PBEsol gives NiCuAl (I4mm, #107) a N(E) within ~0.2 eV of EF of 0.449 states/eV per atom, a mean magnitude of the group velocity on the Fermi surface of 6.493 10⁵ m/s, an elastic modulus C11 of 173.2 GPa, an elastic modulus C12 of 174.5 GPa, an elastic modulus C13 of 148.4 GPa and an elastic modulus C33 of 209.1 GPa. PBEsol gives CuAl2 (P-3m1, #164) a N(E) within ~0.2 eV of EF of 0.226 states/eV per atom, a Voigt–Reuss–Hill shear modulus of 57.13 GPa, a VRH-averaged elastic modulus E of 144.8 GPa, an elastic modulus C11 of 151.1 GPa, an elastic modulus C12 of 56.17 GPa and an elastic modulus C13 of 86.62 GPa. Experimentally, CuAl2 (I4/mcm) has a shear modulus of 41.4 GPa (4.2 K, ultrasonic pulse-echo) and a Young's modulus of 103 GPa.